GaAl4As4Sb (space group Cm), germanium-on-arsenic substitution (Ge_As) (site 4 of 4), 1 in 12 by GGA-PBE → substitution energy 1.46 eV
lautite (CuAsS) (space group Pnma), (0 0 1)-oriented surface, 5.5 Å film by GGA-PBEsol → work function 4.65 eV
PtTe (space group R-3m), (10-11) surface, 13.5 Å film by GGA-PBEsol → density of states within about 0.2 eV of the Fermi level 0.543 states/eV per atom
Mg2Pd3O8 (space group P63mc), neutral Mg vacancy (6-fold site), 26-atom cell, from the pure elements by SCAN (remark: doubtful: it includes the strain energy of another functional's geometry) → formation energy 8.74 eV
La4Pb3 (space group I-43d) by GGA-PBEsol → formation energy -0.64 eV/atom [observed: formation enthalpy = -489.1 kJ/mol (300 K, direct isoperibol calorimetry)]
CdMg3SeTe3 (space group Pmm2), gallium-on-magnesium substitution (Ga_Mg) (next to 1 Se and 3 Te), 1 in 12 by r2SCAN0 (remark: doubtful: the step to a band edge, which was taken from another method's bands, may not hold here) → calculated gap between filled and empty levels 0.874 eV
orthorhombic germanium selenide, free-standing 2D crystal, 2 layers by HSE06@PBE → ionization potential 4.82 eV [observed: GeSe (orthorhombic (GeS-type, Pnma)): ionisation energy = 5.47 eV (photoemission)]
WSTe (space group R3m), sheet, 1 layer by r2SCAN+rVV10 → calculated band gap 1.45 eV
CdZnS2 (space group R3m) by MACE-MPA-0 (machine-learned potential) → volume 23.1 Å³/atom
Zn4ZrP2As2 (space group P4/mmm), neutral phosphorus-on-zinc antisite (P_Zn), 36-atom cell by GGA-PBEsol → density of states within about 0.4 eV of the Fermi level 0.222 states/eV per atom
tin diselenide, neutral selenium-on-tin antisite (Se_Sn) in a sheet, 36-atom cell by GGA-PBE → height between the outermost atoms 3.191 Å, mean outward shift of the defect site's first shell of neighbours -0.040 Å, largest shift of a host atom 0.042 Å
TaWN2 (space group P3m1), neutral N vacancy (next to 4 W), under +0.8% of biaxial strain in the (0001) plane, 32-atom cell, from the pure elements by PW91 (remark: doubtful: it includes the strain energy of another functional's geometry) → formation energy 0.97 eV
europium telluride (0 0 1) surface (space group Fm-3m), 15.9 Å film by GGA-PBEsol → mean distance to the nearest neighbour 3.154 Å, distance between the film's outermost nuclei 12.94 Å, shortest distance between two atoms 3.107 Å
α-ZrSi (space group Pnma), (010) surface, 9.5 Å film by GGA-PBEsol → work function 3.60 eV
MoHf2C3 (space group P63mc) by GGA-PBEsol → lattice constant a 3.562 Å, lattice constant c 15.61 Å
CdBiS2Cl (0 0 1) surface (space group Pnma), 6.3 Å film by HSE06@PBE → calculated smallest direct gap 2.069 eV
HfReS2Te2 (space group Imm2), (110) surface, 15.8 Å film by GGA-PBE → work function 4.68 eV
CGeSi6 (space group P3m1), antimony-on-germanium substitution (Sb_Ge), 1 in 4 by GGA-PBEsol → density of states within about 0.4 eV of the Fermi level 0.124 states/eV per atom
GeBi2Te4 (space group R-3m), free-standing 2D crystal, 2 layers by r²SCAN → ionization potential 5.07 eV
MoGeSi (space group I4mm) by MACE-MPA-0 (machine-learned potential) → elastic constant C44 127.5 GPa
Ge2PbC3 (space group P3m1), neutral germanium vacancy defect (Vac_Ge) (site 2 of 2), 24-atom cell, from the pure elements by GGA-PBEsol → formation energy 3.95 eV
HfZrNbN3 (0 1 0) surface (space group Imm2), 4.5 Å film by GGA-PBEsol → mean distance to the nearest neighbour 2.188 Å, distance between the film's outermost nuclei 2.613 Å, shortest distance between two atoms 2.121 Å
Hg7S2Te5 (space group Cm) by Stillinger-Weber (force field) → volume 31.0 Å³/atom
PtSnSe (0 0 1) surface (space group P213), 9.5 Å film by GGA-PBE → ionization potential 5.07 eV